Compound; Symmetry; Theory; B0 [GPa]; experiment
monoclinic HfTi₄N₄; #12; r²SCAN+rVV10; 239; -
hexagonal Cu₂Si; #189; r²SCAN; 151; -
hexagonal Ni₁₂Pt₂Si₇; #174; r²SCAN; 215; -
KSc4S6; Cmcm; r²SCAN+rVV10; 69; -
orthorhombic Zr₄GaC₂; #63; r²SCAN+rVV10; 162; -
orthorhombic SrSi₂O₅; #64; r²SCAN; 138; -
Cu2HgSnTe4; I-42m; r²SCAN; 49; -
monoclinic calcium metasilicate; #15; r²SCAN; 80; bulk modulus = 86 GPa (single crystal, single-crystal X-ray diffraction in a diamond-anvil cell to 9.94 GPa)
tetragonal CaZr₂Ir₂; #139; r²SCAN; 125; -
hexagonal Sc₄GeN₃; #194; r²SCAN; 162; -
orthorhombic SrCuO₂; -; r²SCAN+U; 101; -
monoclinic SrRh₃P₂; #12; GGA-PBEsol; 164; -
orthorhombic Ca₄N₂S; #63; r²SCAN; 71; -
monoclinic perovskite bismuth scandate; -; r²SCAN+rVV10; 103; -
Bi14PdBr16; P-1; r²SCAN+rVV10; 19; -
trigonal ZrNb₃Al₂C₂; #156; r²SCAN; 171; -